Within r²SCAN, triclinic TiSn4O10 [P-1] is found to have a calculated smallest same-k valence-to-conduction gap with SOC of 2.63 eV.
Within r2SCAN+rVV10, demicheleite-(I) (BiSI) is found to have a calculated smallest same-k valence-to-conduction gap with SOC of 1.35 eV. In the lab, it shows a smallest direct gap of 1.63 eV (room-temperature photoluminescence peak).
Ca3WO6 [R-3] was studied in r²SCAN, where its calculated smallest same-k valence-to-conduction gap with SOC equals 3.74 eV.
Within r²SCAN, tetragonal Sr5Au2O8 [I4/mmm] is found to have a calculated smallest same-k valence-to-conduction gap with SOC of 1.71 eV.
monoclinic CsRbHgBr4 [P2_1/m] was studied in r2SCAN+rVV10, where its calculated smallest same-k valence-to-conduction gap with SOC equals 2.60 eV.
Within r²SCAN, rhombohedral Ba2BiNbO6 [R-3] is found to have a calculated smallest same-k valence-to-conduction gap with SOC of 2.11 eV. Measurements on Ba2BiNbO6 (double perovskite, R-3) find a smallest direct gap of 3.24 eV (film, UV-vis transmission and reflection).
Within r²SCAN, Cu2CdSiTe2S2 [C2] is found to have a calculated smallest same-k valence-to-conduction gap with SOC of 0.94 eV.
ScInTe3 [Cmc21] was studied in r2SCAN+rVV10, where its calculated smallest same-k valence-to-conduction gap with SOC equals 0.59 eV.
monoclinic K2Sn2S5 [C2/c] was studied in r2SCAN+rVV10, where its calculated smallest same-k valence-to-conduction gap with SOC equals 2.14 eV.
Al(OH)2I·2H2O [C2/c] was studied in r2SCAN+rVV10, where its calculated smallest same-k valence-to-conduction gap with SOC equals 4.62 eV.
monoclinic Sr8PtSi2O14 [C2] was studied in r²SCAN, where its calculated smallest same-k valence-to-conduction gap with SOC equals 2.67 eV.
monoclinic BaSrPtO3 [C2/m] was studied in r²SCAN, where its calculated smallest same-k valence-to-conduction gap with SOC equals 1.16 eV.
triclinic ZnIn2Te2Se2 [P1] was studied in r2SCAN+rVV10, where its calculated smallest same-k valence-to-conduction gap with SOC equals 1.10 eV.
monoclinic SiTeS [P2_1/c] was studied in r2SCAN+rVV10, where its calculated smallest same-k valence-to-conduction gap with SOC equals 2.21 eV.
monoclinic LiAuF4 [C2/c] was studied in r²SCAN, where its calculated smallest same-k valence-to-conduction gap with SOC equals 2.60 eV.
Within r2SCAN+rVV10, K2HgSnSe4 [I-42m] is found to have a calculated smallest same-k valence-to-conduction gap with SOC of 1.88 eV.
Within r2SCAN+rVV10, cubic CsYbCl3 [Pm-3m] is found to have a calculated smallest same-k valence-to-conduction gap with SOC of 0.49 eV.
monoclinic CdSnAsP [Cc] was studied in r2SCAN+rVV10, where its calculated smallest same-k valence-to-conduction gap with SOC equals 0.35 eV.
cubic BaSrHfSnO6 [F-43m] was studied in r²SCAN, where its calculated smallest same-k valence-to-conduction gap with SOC equals 4.88 eV.
hexagonal Sr3Ta6Si4O26 [P-62m] was studied in r²SCAN, where its calculated smallest same-k valence-to-conduction gap with SOC equals 3.69 eV.
Within r²SCAN, trigonal K4Hf5O12 [P-3m1] is found to have a calculated smallest same-k valence-to-conduction gap with SOC of 3.80 eV.
Pb3ZrF10 [Cmcm] was studied in r²SCAN, where its calculated smallest same-k valence-to-conduction gap with SOC equals 4.90 eV.
monoclinic Ta3SBr7 [Cm] was studied in r2SCAN+rVV10, where its calculated smallest same-k valence-to-conduction gap with SOC equals 1.01 eV.
Bi2CuScS5 [Cmc21] was studied in r²SCAN, where its calculated smallest same-k valence-to-conduction gap with SOC equals 0.75 eV.